Calculations on CuV2O6 (P-1) with r²SCAN (remark: doubtful) yield a mean electron effective mass of 3.61 m_e.
Calculations on Nb2Ni (Cmmm) (Amm2-ordered) with HSE06 (remark: doubtful: it includes the strain energy of another functional's geometry) yield a formation energy of 0.0 eV/atom.
Calculations on In2Ga5N5Sb2 (R3m) with HSE06 yield a calculated band gap of 0.0 eV.
With r2SCAN+D3(BJ)-ATM, we obtain for C28H12F4N4O2S2 (P-1) (under an applied pressure of 3 GPa) a calculated smallest direct gap of 0.422 eV.
Calculations on ScNi (Pm-3m) with r²SCAN yield a density of 5.505 g/cm³, a mean distance to the nearest neighbour of 2.728 Å, a lattice constant a of 3.150 Å and a mean distance from the Ni site to its 8 nearest neighbours of 2.728 Å. In experiments on it, a = 3.171 Å (diffraction).
Calculations on C10H5Cl2NO2 (P-1) (at 3 GPa) with PBE0 yield a calculated band gap of 4.3 eV.
Calculations on Mn4CdGaC2 (P-6m2) with MACE-MPA-0 (machine-learned potential) yield an elastic constant C44 of 54.72 GPa, a Poisson's ratio (Hill average) of 0.229, a longitudinal speed of sound in a polycrystal of 5.129 km/s, a transverse speed of sound in a polycrystal of 3.042 km/s and an elastic Debye temperature of 439.3 K.
With M05-2X, we obtain for K2In2IBr5 (P1) a calculated smallest direct gap of 4.144 eV.
With GW (G0W0 from r2SCAN), we obtain for C10H6Cl2N2S2 (P-1) (at 2 GPa) a calculated smallest direct gap of 4.104 eV.
Calculations on CdGa4P4Se (Cm) with SevenNet-0 (machine-learned potential) yield a lowest optical phonon at the zone centre (negative if imaginary) of 33.26 cm⁻¹.
Calculations on Pd3Se4 (Fd-3m) with HSE12s yield a density of states within about 0.4 eV of the Fermi level of 0.348 states/eV per atom.
With MS-PBEl, we obtain for Pb4ZnS2Se3 (R-3m) a mean electron effective mass of 0.22 m_e.
Calculations on IrSnTe4 (C2/m) (P2/m-type order, 0% pairs of dissimilar atoms) with PET-MAD-S 1.6 (machine-learned potential) yield a volume of 29 Å³/atom.
Calculations on IrRhZnAl (F-43m) with AM05 (remark: doubtful) yield a density of states within about 0.4 eV of the Fermi level of 0.327 states/eV per atom.
Calculations on MgSO (Imm2) with RPA@r2SCAN yield a formation energy of -1.5 eV/atom.
Calculations on Fr2NiH4 (I4/mmm) (under an applied pressure of 3 GPa) with HSE06 yield a lattice constant a of 5.905 Å, a lattice constant c of 8.298 Å, a density of 5.839 g/cm³, a mean distance to the nearest neighbour of 1.945 Å, a shortest distance from Fr to its first shell of neighbours of 2.997 Å and a longest distance from Fr to its first shell of neighbours of 2.997 Å.
Calculations on Na3Li3Zn2NiO6 (P31m) with PBEsol yield a volume of 11 Å³/atom.
Calculations on ordered CuIn0.25Ga0.25Al0.5S2 (Amm2) (+2% axial strain along [100] at fixed cross-section) with r²SCAN yield a mean electron effective mass of 0.21 m_e.
Calculations on CaLaAuGa (F-43m) with PET-OMAD-S (machine-learned potential) yield a formation energy of -0.7 eV/atom.
With PET-OMat-S (machine-learned potential), we obtain for Li2GeTe3 (Imm2) a formation energy of -0.5 eV/atom.
Calculations on C14H24N2NiO15P4 (C2/c) with DD-r2SCANH yield a largest spin moment on one atom of 1.808 μB.
With PBEsol, we obtain for Co6Fe3Al2In (Immm) a lattice constant a of 4.030 Å, a lattice constant b of 5.748 Å, a lattice constant c of 12.10 Å, a density of 8.175 g/cm³, a mean distance to the nearest neighbour of 2.421 Å and a shortest distance from In to its first shell of neighbours of 2.531 Å.
Calculations on Fe3GaN (Cmcm) with LDA (VWN) yield a net magnetic moment of 1.0 μB/atom.
Calculations on AgTiSnS4 (Imma) (+2% axial strain along [001] at fixed cross-section) with PBEsol yield a density of states within about 0.4 eV of the Fermi level of 0.325 states/eV per atom, an energy relative to the unstrained cell of 2.473 meV/atom and a uniaxial stress, positive in tension of 2.217 GPa.
With PBEsol, we obtain for TiSiGe (Fdd2) (+3% uniaxial strain along [100]) a density of states within about 0.2 eV of the Fermi level of 0.351 states/eV per atom and a uniaxial stress, positive in tension of 7.043 GPa.
With PBEsol, we obtain for MnPtFe4 (Cmmm) a density of states within about 0.2 eV of the Fermi level of 0.889 states/eV per atom, a spin polarisation near the Fermi level of 16.62 % and a largest spin moment on one atom of 3.002 μB.
With HSE06, we obtain for Sb2InSn (P4/mmm) a formation energy of 0.0 eV/atom.
Calculations on Mg3CrO6 (R3) with PBEsol yield a formation energy of -2.3 eV/atom.
Calculations on LaCoGe6 (P4/mmm) with HSE06 (remark: without LO-TO splitting) yield a highest zone-center phonon frequency of 216 cm-1.
Calculations on Be2ZnCd2SSe4 (Cm) (Cm-type order, 67% pairs of dissimilar atoms) with r²SCAN yield a volume of 22 Å³/atom.
Calculations on cubic Hf3N4 (uniaxially strained by +2.4% along [111]) with HSE06 yield a lattice constant a of 6.724 Å, a density of 12.93 g/cm³, a mean distance to the nearest neighbour of 2.188 Å, a shortest distance from Hf to its first shell of neighbours of 2.188 Å, a longest distance from Hf to its first shell of neighbours of 2.532 Å and a mean transverse strain of -0.558 %. In experiments on unstrained Hf3N4 (I-43d), a = 6.702 Å (powder). In experiments on unstrained Hf3N4 (cubic (c-Hf3N4), I-43d), the density is 13.06 g/cm³.
With revPBE0, we obtain for stannite Cu2CdSiTe4 a calculated smallest direct gap of 1.973 eV.